First-principles data

r2SCAN predicts that orthorhombic perovskite YGaO$_3$ has a cell volume per atom of 11 A^3/atom. r2SCAN+rVV10 gives hexagonal Hf$_4$PbC$_3$ (P6$_3$/mmc, no. 194) a cell volume per atom of 15 A^3/atom. r2SCAN predicts that WSn (P213) has a cell volume per atom of 18 A^3/atom. r2SCAN gives Ga16Sn7TcO32 (Cm) a cell volume per atom of 15 A^3/atom. r2SCAN+U gives CuMnO2 (C2/m) a cell volume per atom of 12 A^3/atom. As measured, it has a volume of 11.38 Å³/atom (diffraction). r2SCAN gives orthorhombic Ba$_3$O (Cmme, no. 67) a cell volume per atom of 55 A^3/atom. r2SCAN gives monoclinic Li$_3$SrP$_2$ (C2/m, no. 12) a cell volume per atom of 18 A^3/atom. HSE06 predicts that monoclinic Ba$_3$Ti$_3$O$_8$ (C2/m, no. 12) has a cell volume per atom of 14 A^3/atom.